compound; symmetry; case; experiment; method; volume [Å³ per atom]
Ruddlesden-Popper strontium orthotitanate; -; -; volume = 13.58 Å³/atom (diffraction); optB88-vdW; 14
Fe5Co2PdNi2; P4/mmm; at 4 GPa; -; EAM (force field); 11
PdPtSi; P6̄2m; -; -; r2SCAN+SOC; 14
Co₅RuZrGe₆; Cmm2; +1.5% biaxial strain in the (010) plane; -; MACE-MPA-0 (machine-learned potential); 14
zincblende gallium antimonide; F4̄3m; -; -; PBE; 30
KLaPt2Sb2; Pmm2; -1.5% biaxial strain in the (001) plane; -; PBE; 27
wurtzite silicon carbide; -; -0.75% biaxial strain in the (0001) plane; unstrained SiC (P63mc): volume = 10.34 Å³/atom (diffraction); PBE; 10
β-tin Si; I41/amd; -; Si (Fd-3m): volume = 20.02 Å³/atom (diffraction); SCC-DFTB (tight binding); 17